Calculated properties

Compound & Space group & Case & Theory & Remark & Result & experiment \\
\hline
tetragonal ordered Ta$_{0.5}$Nb$_{0.5}$W$_{3}$ & P4/mmm & - & r2SCAN & - & elastic stiffness coefficient c$_{33}$ 496.3 GPa; elastic stiffness coefficient c$_{44}$ 108.7 GPa; Poisson's ratio (Voigt–Reuss–Hill average) 0.308; longitudinal acoustic velocity (polycrystalline average) 5.096 km/s; transverse sound velocity v$_{t}$ of the polycrystalline aggregate 2.683 km/s; Θ$_{D}$ (elastic) 352.2 K & - \\
tetragonal Mn-Zr-Fe compound Mn$_{4}$ZrFe$_{5}$ & P4/mmm & P = 6 GPa & r²SCAN+rVV10 & - & total magnetic moment per atom 1.53 Bohr magnetons per atom & - \\
hexagonal Ti-Ni-In compound Ti$_{3}$Ni$_{2}$In$_{3}$ & P-62m & - & r2SCAN & - & calculated E$_{g}$ 0.00 eV & - \\
Sr4P2ClI & R-3m & - & LDA (VWN) & - & direction-averaged hole mass m$_{h}$ (harmonic mean) 0.672 m_0 & - \\
tetragonal ordered Hf$_{0.5}$Ti$_{0.5}$O$_{2}$ & P4/nmm & - & PBEsol & doubtful & direction-averaged hole mass m$_{h}$ (harmonic mean) 0.653 m_0 & - \\
Ta & Pm-3n & - & PBEsol & - & D(E) averaged from about 0.2 eV below to about 0.2 eV above E$_{F}$ 0.988 states/eV per atom & - \\
orthorhombic W-Co-Ni compound W$_{2}$Co$_{2}$Ni$_{3}$ & Cmmm & - & PBEsol+DMFT & - & calculated E$_{g}$ 0.00 eV & - \\
orthorhombic titanium molybdenum nitride (TiMoN$_{2}$) & Pmm2 & - & r2SCAN & - & theoretical density 7.266 g/cm³; mean nearest-neighbor separation 2.146 Å; lattice parameter along the a axis 2.771 Å; b-axis lattice constant 2.866 Å; lattice parameter c 4.945 Å; mean bond length between the Ti site and its 6 nearest neighbours 2.149 Å & - \\
orthorhombic Ti-V-Ag compound Ti$_{5}$VAg$_{8}$ & Cmmm & -2.4% equibiaxial strain in (001) & PBEsol & not the ground state & D(E) averaged from about 0.4 eV below to about 0.4 eV above E$_{F}$ 0.708 states/eV per atom; spin polarization P close to the Fermi level 14.15 %; maximum spin magnetic moment on a single atom 1.792 μB; E(ε) − E(0) 17.70 meV/atom; mean in-plane stress (negative in compression) -7.687 GPa & - \\
trigonal Ir-Ag-Cu-Co compound IrAgCu$_{2}$Co$_{4}$ & P3m1 & - & MACE-MPA-0 (machine-learned potential) & - & arithmetic mean of the Voigt and Reuss shear moduli 43.91 GPa; polycrystalline Young's modulus (Hill) 119.6 GPa; elastic stiffness coefficient c$_{11}$ 213.1 GPa; elastic stiffness coefficient c$_{12}$ 137.0 GPa; elastic stiffness coefficient c$_{13}$ 84.15 GPa; elastic stiffness coefficient c$_{33}$ 263.9 GPa & - \\
cubic iron germanide (Fe$_{13}$Ge$_{3}$) & Pm-3m & +3% [111] uniaxial strain, lateral dimensions fixed & PBEsol & - & D(E) averaged from about 0.4 eV below to about 0.4 eV above E$_{F}$ 0.944 states/eV per atom; spin polarization P close to the Fermi level -11.14 %; maximum spin magnetic moment on a single atom 2.505 μB; σ$_{uniaxial}$ (tensile > 0) 9.903 GPa & - \\
hexagonal CS$_{2}$ & P6$_{3}$/mmc & P = 1.5 GPa & SCAN & - & D(E) averaged from about 0.2 eV below to about 0.2 eV above E$_{F}$ 0.563 states/eV per atom & - \\
tetragonal Ti-Sn compound Ti$_{7}$Sn & I4/mmm & lattice parameters set to V$_{7}$Sn values & HSE06 & - & D(E) averaged from about 0.2 eV below to about 0.2 eV above E$_{F}$ 0.646 states/eV per atom; arithmetic mean of the Voigt and Reuss shear moduli 57.74 GPa; polycrystalline Young's modulus (Hill) 159.8 GPa; elastic stiffness coefficient c$_{11}$ 258.8 GPa; elastic stiffness coefficient c$_{12}$ 184.1 GPa; elastic stiffness coefficient c$_{13}$ 231.1 GPa & - \\
hexagonal Sr-Mg-In-Ga compound Sr$_{3}$Mg$_{3}$In$_{2}$Ga & P-62m & - & HSE06 & - & K$_{0}$ 32 GPa & - \\
orthorhombic SeTe$_{3}$Ti & Ama2 & - & PBEsol & - & D(E) averaged from about 0.2 eV below to about 0.2 eV above E$_{F}$ 0.315 states/eV per atom; arithmetic mean of the Voigt and Reuss shear moduli 22.32 GPa; polycrystalline Young's modulus (Hill) 55.67 GPa; Poisson's ratio (Voigt–Reuss–Hill average) 0.247; longitudinal acoustic velocity (polycrystalline average) 3.200 km/s; transverse sound velocity v$_{t}$ of the polycrystalline aggregate 1.855 km/s & - \\
Rb2ZnSnTe4 & I-42m & - & PBEsol & - & calculated E$_{g}$ 0.63 eV & - \\
monoclinic magnesium tin zinc oxide (Mg$_{2}$SnZnO$_{4}$) & P2/m & - & TM & - & atomic volume 11.3 Å3/atom & - \\
Ge3S5Te & P3m1 & - & r²SCAN+D3(BJ) & - & D(E) averaged from about 0.2 eV below to about 0.2 eV above E$_{F}$ 0.245 states/eV per atom & - \\
orthorhombic calcium tin sulfide (CaSnS$_{3}$) & Cmcm & lattice parameters set to SrSnS$_{3}$ values & r2SCAN & - & Θ$_{D}$ (elastic) 314.3 K & - \\
tetragonal CrO$_{2}$S$_{3}$Sb$_{2}$ & I4/mmm & ferromagnetic (110) sheets with alternating magnetization & HSE06 & - & total magnetic moment per atom 0.00 Bohr magnetons per atom & - \\
monoclinic C$_{5}$FeO$_{5}$ & C2/c & - & HSE06+D3 & - & minimum first-shell coordination distance d$_{min}$ of C 1.141 Å; longest center-to-vertex distance in the C coordination polyhedron 1.146 Å & - \\
triclinic Cs$_{2}$H$_{2}$SSe & P-1 & P = 1.5 GPa & MGGAC & - & electron effective mass 0.51 m_0 & - \\
monoclinic Ag$_{2}$CdGeSe$_{3}$Te & Cm & uniaxial strain ∥ [100]: +0.5% & PBEsol & - & atomic volume 27.0 Å3/atom & - \\
orthorhombic copper chromium oxide (CuCrO$_{4}$) & Cmcm & - & M06-SX & - & total magnetic moment per atom 0.17 Bohr magnetons per atom & - \\
PbO & F-43m & - & ωB97X & - & calculated lowest direct bandgap 5.164 eV & PbO (P4/nmm): smallest direct gap = 2.84 eV (300 K, optical absorption) \\
monoclinic ordered Sn$_{0.25}$Si$_{0.75}$S$_{2}$ & C2 & - & PBEsol+D3(BJ) & doubtful: it includes the strain energy of another functional's geometry & enthalpy of formation -0.67 eV atom⁻¹ & - \\
YGaSnSi & P4/mmm & +2% biaxial strain in the (110) plane & r2SCAN & - & strain perpendicular to the (110) plane -1.102 % & - \\
tetragonal Hf-Au-Mn compound HfAuMn & I4mm & lattice parameters set to HfPdMn values & HISS & - & calculated E$_{g}$ 0.00 eV & - \\
Ba3N2 & P-3m1 & - & HSE06 & - & calculated E$_{g}$ 0.00 eV & - \\
triclinic C$_{7}$H$_{3}$ClN$_{2}$O$_{2}$ & P-1 & uniaxial strain ∥ [010]: +1.6% & HSE06+D3 & - & atomic volume 12.7 Å3/atom & unstrained C7H3ClN2O2 (P-1): volume = 12.91 Å³/atom (294 K, diffraction) \\
tetragonal Ge$_{2}$MnSeTe$_{2}$ & I4/mmm & - & PET-OMat-S (machine-learned potential) & not the ground state & lowest zone-center optical phonon frequency (negative if imaginary) -82.16 cm^-1 & - \\
monoclinic strontium molybdenum silver oxide (Sr$_{2}$MoAgO$_{6}$) & C2/m & - & r2SCAN & doubtful & mean nearest-neighbor separation 2.055 Å; lattice parameter along the a axis 9.741 Å & - \\